Compound & Space group & expt. & Functional & Result \\
\hline
Ba2EuCu4O8 & Cmmm & - & r2SCAN & density 6.59 g/cm³; energy above competing phases -16 meV/atom; cohesive energy 4.76 eV/atom; states at Fermi level 0.14 per eV per atom \\
Ba2EuBiO6 & C2/m & - & r2SCAN & density 7.46 g/cm³; energy above competing phases -93 meV/atom; cohesive energy 5.03 eV/atom \\
Li$_{2}$EuGeS$_{4}$ & I$\bar{4}$2m & optical gap 2.54 eV (reported as an indirect gap, at an unstated temperature) & r2SCAN & calculated band gap 0.36 eV \\
GaTeI & Pmn21 & - & PBE & volume 39.9 Å³/atom \\